Crystal, Space group, Case, expt., Functional, Remark, Result
ordered W0.5Mo0.5Se2, "P-3m1, No. 164", +1.5% (0001) biaxial strain, -, GFN1-xTB (tight binding), -, volume 19.8 Å^3/atom
gamma-P3N5, "Imm2, No. 44", +1.2% (001) biaxial strain, "P3N5 (amorphous): optical gap = 5.1 eV (film, approximate value)", revTPSS, -, theoretical E_gap 2.77 eV
ReIrCu2N6, "R-3, No. 148", external pressure of 12 GPa, -, DFT (PBEsol), -, volume 9.7 Å^3/atom
ordered Si0.5Ge0.5, "P-6m2, No. 187", -, "Si0.5Ge0.5 (alloy, amorphous): optical gap = 1.43 eV (film, hydrogenated a-Si,Ge:H, about 50 at.% Ge, magnetron sputtered, Tauc plot)", HSE06@PBE, -, theoretical E_gap 0.88 eV
NiCuAl3, "P3m1, No. 156", -, -, PET-OMat-S (machine-learned potential), without LO-TO splitting, maximum zone-center phonon frequency (no LO-TO splitting) 373 cm⁻¹
Pd3Ag, I4/mmm, -, -, AM05, -, N(E) within ~0.2 eV of EF 1.292 states/eV per atom; average Fermi velocity 2.487 10⁵ m/s
VWGe2Si2, "P4/mmm, No. 123", -2% (001) biaxial strain, -, SevenNet-0 (machine-learned potential), -, volume 13.7 Å^3/atom
Ba2SnTiO6, "Fm-3m, No. 225", +2% (001) biaxial strain, -, DFT-LDA, -, strain energy 11.21 meV/atom; mean in-plane stress σ∥ (positive = tensile) 6.567 GPa
Mn6Mg2CN, P4/mmm, -, -, revPBE, doubtful: it includes the strain energy of another functional's geometry, ΔEf -0.07 eV atom⁻¹
LaLuNi2O6, "Imm2, No. 44", "AFM, alternating (110) planes", -, DFT (PBE), -, net spin moment 0.00 μB per atom
InTe, -, 2D sheet, -, DFT (PBE), -, lowest optical-branch frequency at the BZ center (negative for an imaginary mode) 31.52 cm⁻¹
zinc-blende InP, F-43m, -, "band gap = 1.34 eV (zincblende, 300 K, direct)", HSE06@PBE, -, theoretical E_gap 1.10 eV
HfSSe, -, sheet, -, TPSS, -, IP 5.77 eV
ordered Sr0.5Ca0.5Zr0.5Ti0.5O3, "I-4, No. 82", "uniaxial ε_[100] = +2%, ε⊥ = 0", -, DFT-LDA, -, average nearest-neighbor distance ⟨dNN⟩ 2.065 Å; minimum first-shell distance around Ti 1.938 Å; longest Ti bond length in the first coordination shell 1.957 Å
NbP, "I41md, No. 109", -0.5% (001) biaxial strain, "unstrained NbP (non-centrosymmetric tetragonal, I41md): band gap = 0 eV (metallic, no gap)", HSEsol+SOC, "doubtful: the step to a band edge, which was taken from another method's bands, may not hold here", theoretical E_gap 0.00 eV
ZrTa3Ge4, "Pmm2, No. 25", -, -, DFT (PBE), -, ΔEf -0.21 eV atom⁻¹